DFT results

When MgLa2SiO6 [R-3, No. 148] is calculated with PBEsol (remark: doubtful: two programs disagree under PBEsol), the isotropic shear modulus μ (Hill approximation) is 59.02 GPa, the E_Hill is 159.4 GPa, the Poisson's ratio (Voigt–Reuss–Hill average) is 0.350, the polycrystalline longitudinal sound velocity is 6.295 km s⁻¹, the transverse elastic wave velocity in the polycrystal is 3.020 km s⁻¹ and the ΘD (elastic) is 455.5 K.

When Mg2Sc2Pt3 [R-3m, No. 166] is calculated with OFR2, the density of states N(E) averaged over approximately EF ± 0.2 eV is 0.547 states/eV per atom.

When LiBaScP2 [I-4m2, No. 119] is calculated with LDA, the average volume per atom is 22.1 A^3/atom.

When In4Al3As2Bi5 [R3m, No. 160] is calculated with PBEsol, the bulk modulus B0 is 43 GPa.

When Sr2TaNbO7 [Cm, No. 8] ((001) in-plane biaxial strain of -4.5%, no out-of-plane cell relaxation) is calculated with HSE06, the calculated band gap is 5.90 eV.

When CaGa2B2O7 [R32, No. 155] (at 2 GPa) is calculated with TPSS, the average volume per atom is 13.8 A^3/atom.

When Sr2PdH4 [I4/mmm] is calculated with LAK, the harmonic mean of the directional hole effective masses is 1.073 m_0.

When ordered Ga0.6Al0.4As0.8Sb0.2 [R3m, No. 160] (same cell size and shape as Ga3Al2P4Sb) is calculated with r²SCAN, the lowest ω_opt(Γ) (< 0 if imaginary) is 36.73 1/cm.

When GaPSSe3 [P1, No. 1] ((001) in-plane biaxial strain of +1.5%, no out-of-plane cell relaxation) is calculated with HSE06, the calculated band gap is 2.68 eV.

We ran PBEsol on ordered Mg0.5Zn0.5Se [R-3m, No. 166] ((0001)-plane biaxial strain: +1%) and found that its lattice parameter a is 3.833 Å, its unit-cell parameter c is 18.47 Å, its density ρ is 5.250 g/cm^3, its average distance from each atom to its closest neighbor is 2.678 Å, its d_min(Mg–first shell) is 2.733 Å and its longest center-to-vertex distance in the Mg coordination polyhedron is 2.733 Å.

When VPd [Pmma, No. 51] is calculated with r²SCAN, the average volume per atom is 14.1 A^3/atom.

We ran rev-vdW-DF2 on AlTe [P6_3/mmc, No. 194] and found that its average volume per atom is 30.3 A^3/atom.

When Ga2AlPAs2 [P3m1] is calculated with PBEsol, the lowest ω_opt(Γ) (< 0 if imaginary) is 55.81 1/cm.

We ran HSE06 on wurtzite BP and found that its calculated band gap is 1.70 eV. Experimentally, BP (zinc blende, F-43m) has a band gap of 2.0 eV.

We ran PBEsol on Cs2RbMg3H9 [R-3m, No. 166] (uniaxially strained by -1% along [11-20]) (remark: without LO-TO splitting) and found that its ω_max(Γ) is 1287 1/cm.

When rutile GeO2 [P42/mnm] (+3.6% shear strain between [001] and [100]) is calculated with SOGGA (remark: without LO-TO splitting), the ω_max(Γ) is 823 1/cm. Measurements on unstrained GeO2 (rutile-type, P42/mnm) find a highest zone-centre phonon of 873 cm⁻¹ (300 K, micro-Raman spectroscopy).

When Al7P3As2Sb2 [R3m, No. 160] is calculated with AK13, the electron effective mass is 0.48 m_0.

When In3GaPAs3 [R3m] is calculated with r²SCAN, the lattice parameter a is 4.204 Å, the unit-cell parameter c is 41.40 Å, the density ρ is 5.266 g/cm^3 and the average distance from each atom to its closest neighbor is 2.551 Å.

When CaRu3SnGe [P-6m2, No. 187] is calculated with mBEEF, the magnetic moment is 0.34 μB per atom.

We ran PET-OMat-S (machine-learned potential) on Au2PdIn [I4/mmm, No. 139] and found that its C44 is 21.72 GPa and its Poisson's ratio (Voigt–Reuss–Hill average) is 0.415.

When In6N2P3As [P3m1] is calculated with HSE06, the average volume per atom is 22.5 A^3/atom.

When La2Ag2SiZn [P3m1, No. 156] is calculated with PET-OMat-S (machine-learned potential), the E_form is -0.43 eV per atom.

We ran PBEsol+DMFT on hexagonal Co3N (uniaxially strained by -0.75% along [0001]) and found that its calculated band gap is 0.00 eV.

We ran HSE06 on NiTe2 [Pa-3] (on the lattice of PdTe2) and found that its calculated band gap is 0.00 eV. In experiments on unstrained NiTe2 (P-3m1), the band gap is 0 eV (a metal, no gap).

When NiSn [P6/mmm, No. 191] is calculated with TM, the average volume per atom is 16.7 A^3/atom. Experiment gives NiSn (P63/mmc) a volume of 18.18 Å³/atom (diffraction).

When ZrRhCoAl [F-43m] is calculated with HSE06 (remark: not the ground state), the magnetic moment is 0.25 μB per atom.

We ran PBEsol on Sc2CuO4 [P4/ncc, No. 130] (remark: not the ground state) and found that its lowest ω_opt(Γ) (< 0 if imaginary) is 130.6 1/cm.

When IrRhCdPb [F-43m, No. 216] is calculated with PBEsol, the average volume per atom is 17.1 A^3/atom.

We ran r2SCAN0 on Be2Hg2STe3 [Pmm2] and found that its calculated minimum direct band gap is 1.903 eV.

When Mg2NbCu3 [P4/mmm, No. 123] is calculated with r2SCAN+SOC, the average volume per atom is 15.0 A^3/atom.

When ScCdGaAl [Pmmm, No. 47] is calculated with SevenNet-l3i5 (machine-learned potential), the isotropic shear modulus μ (Hill approximation) is 28.30 GPa, the E_Hill is 75.18 GPa, the Poisson's ratio (Voigt–Reuss–Hill average) is 0.328, the polycrystalline longitudinal sound velocity is 4.441 km s⁻¹, the transverse elastic wave velocity in the polycrystal is 2.246 km s⁻¹ and the ΘD (elastic) is 281.9 K.

We ran PBEsol on hcp Cd (at 3 GPa) and found that its density of states N(E) averaged over approximately EF ± 0.2 eV is 0.219 states/eV per atom, its average vF is 14.04 10⁵ m/s, its free-carrier plasma energy averaged over all directions is 8.132 eV, its intraband plasma frequency ωp (E ∥ ab) is 7.714 eV, its c-axis unscreened plasma energy is 8.907 eV and its direction-averaged resistivity scaling figure of merit (ρ0λ) is 11.84 10⁻¹⁶ Ω m².